Computed values

Calculations on anatase TiO2 (biaxial ε∥ = -2%, (100) plane) with GGA-PBEsol yield a volume of 11.1 Å³/atom. Measurements on unstrained TiO2 (I41/amd) find a volume of 12.01 Å³/atom (diffraction).
With SCAN, we obtain for ScLiZnAl [F-43m] a volume of 16.0 Å³/atom.